| Crystal | Symmetry | System | Method | Remark | Result | experiment |
|---|---|---|---|---|---|---|
| ordered Ga0.5Al0.25In0.25P0.25As0.75 | Pm, #6 | 1 + 1 superlattice | r2SCAN | - | conduction-band effective mass 0.08 m₀ | - |
| Fe3Ge | Pm-3n | - | PBEsol | - | electronic density of states near the Fermi level (within about 0.4 eV) 0.748 states/eV per atom; DOS spin polarization near EF -10.88 %; largest atomic spin magnetic moment 2.280 Bohr magnetons; magnetocrystalline anisotropy K per atom (K > 0 for an easy axis) 0.000 meV per atom; uniaxial magnetocrystalline anisotropy constant Ku (positive for easy axis) 0.000 MJ/m³; μ_orb of the most magnetic element 0.053 Bohr magnetons | Fe3Ge (Pm-3m): ordered moment 2.2 μB (for Fe, by magnetisation measurements) |
| SrMgCoGa2 intermetallic | P4/mmm, #123 | - | MACE-MPA-0 (machine-learned potential) | - | ΔHf -0.27 eV atom⁻¹ | - |
| tantalum manganese iron phosphide Ta8MnFeP2 | P4/m, #83 | 2 + 2 superlattice | MACE-MPA-0 (machine-learned potential) | - | average volume per atom 15.8 A^3/atom | - |
| EuLiTeH | P4/nmm, #129 | - | SevenNet-0 (machine-learned potential) | - | VRH shear modulus G 17.08 GPa; Hill-averaged Young's modulus 44.36 GPa; c11 70.93 GPa; c12 18.73 GPa; c13 30.10 GPa; c33 39.60 GPa | - |
| Pd3Cu2 intermetallic | R-3m, #166 | - | r2SCAN | - | average volume per atom 13.7 A^3/atom | - |
| Mo2RhNi | Pmmn | - | OFR2 | - | electronic density of states near the Fermi level (within about 0.4 eV) 0.732 states/eV per atom | - |
| barium platinum ruthenium germanide BaPtRuGe2 | I-4m2, #119 | - | PBEsol | - | ΔHf -0.63 eV atom⁻¹ | - |
| iridium rhodium silicide IrRhSi2 | Pmn2_1, #31 | 2 + 2 superlattice | r2SCAN | - | average volume per atom 13.9 A^3/atom | - |
| Pt2Ag5Au5 | Pmma | 2 + 2 superlattice | LDA | doubtful: it includes the strain energy of another functional's geometry | ΔHf 0.02 eV atom⁻¹ | - |
| Mn2B (dimanganese boride) | I4/mcm, #140 | - | PBEsol | - | a-axis length 5.011 Å; c-axis lattice parameter 4.063 Å; mass per unit volume 7.858 g/cm³; mean nearest-neighbor separation 2.105 Å; average bond length from Mn to its 15 closest atoms 2.442 Å | a = 5.148, c = 4.208 Å (CuAl2 type, X-ray diffraction), density 7.2 g/cm³ (tetragonal, 298 K) |
| ZrCd6 intermetallic | Fm-3m, #225 | - | r2SCAN-L | doubtful: it includes the strain energy of another functional's geometry | ΔHf 0.00 eV atom⁻¹ | - |